{"compound": "trigonal AlSiCN", "space_group": "P3m1", "method": "PBEsol+D3(BJ)", "remark": "doubtful: it includes the strain energy of another functional's geometry", "formation energy [eV per atom]": -0.91}
{"compound": "tetragonal RhAg2", "space_group": "I4/mmm", "method": "HSE06 hybrid DFT", "lowest optical phonon at the zone centre (negative if imaginary) [cm⁻¹]": 90.58}
{"compound": "Heusler ZrAu2In", "space_group": "Fm-3m", "method": "SCAN", "density of states within about 0.2 eV of the Fermi level [states/eV per atom]": 0.314}
{"compound": "Y2Se3", "space_group": "Fddd", "method": "HSE06 hybrid DFT", "lowest optical phonon at the zone centre (negative if imaginary) [cm⁻¹]": 43.48}
{"compound": "hexagonal KLaPo2", "space_group": "P6_3/mmc", "method": "r2SCAN meta-GGA", "elastic Debye temperature [K]": 144.5}
{"compound": "cubic Ca3AlO", "space_group": "Pm-3m", "method": "HSE06 hybrid DFT", "volume [Å³ per atom]": 22.6}
{"compound": "cubic YScRhNi", "space_group": "F-43m", "method": "DFT (PBEsol)", "density of states within about 0.2 eV of the Fermi level [states/eV per atom]": 0.590, "mean Fermi velocity [10⁵ m/s]": 5.627, "shear modulus (Hill average) [GPa]": 36.91, "Young's modulus (Hill average) [GPa]": 100.3, "elastic constant C11 [GPa]": 164.2, "elastic constant C12 [GPa]": 94.95}
{"compound": "monoclinic Cd3HgS3Se", "space_group": "Pm", "method": "r2SCAN+D4", "electron effective mass [electron masses]": 0.10}
{"compound": "β-MoSi2", "method": "PET-OMAD-S (machine-learned potential)", "remark": "without LO-TO splitting", "highest zone-center phonon [cm⁻¹]": 403, "experiment": "MoSi2 (I4/mmm): highest zone-centre phonon = 440 cm⁻¹ (Raman scattering)"}
{"compound": "orthorhombic ScAgZrS4", "space_group": "Imma", "method": "r2SCAN meta-GGA", "volume [Å³ per atom]": 22.1}
{"compound": "tetragonal LiO", "space_group": "P4_2/mnm", "method": "BLYP", "theoretical band gap [eV]": 2.84, "experiment": "LiO (P63/mmc): optical gap = 3.0 eV (powder, 295 K, UV/Vis diffuse reflectance)"}
{"compound": "BaMgAlSn2", "space_group": "I-4m2", "system": "+1.5% shear strain between [001] and [100]", "method": "DFT (PBEsol)", "density of states within about 0.2 eV of the Fermi level [states/eV per atom]": 0.398, "energy relative to the unstrained cell [meV/atom]": 0.339, "shear stress [GPa]": 0.245}
{"compound": "tetragonal MoAlSb", "space_group": "I4mm", "method": "r2SCAN meta-GGA", "lattice constant a [Å]": 3.453, "lattice constant c [Å]": 8.577, "density [g/cm³]": 7.947, "mean distance to the nearest neighbour [Å]": 2.770}
{"compound": "Sr4SiGeO8", "space_group": "F222", "system": "+2.25% shear strain between [100] and [001]", "method": "DFT (PBEsol)", "theoretical smallest direct gap [eV]": 3.776}
{"compound": "monoclinic VP2", "space_group": "C2/m", "method": "BEEF-vdW", "volume [Å³ per atom]": 13.7}
{"compound": "beta-Sn", "space_group": "I4_1/amd", "system": "+1.6% biaxial strain parallel to (100), zero out-of-plane strain", "method": "MACE-MPA-0 (machine-learned potential)", "energy relative to the unstrained cell [meV/atom]": 4.349, "mean in-plane stress, positive in tension [GPa]": 1.470}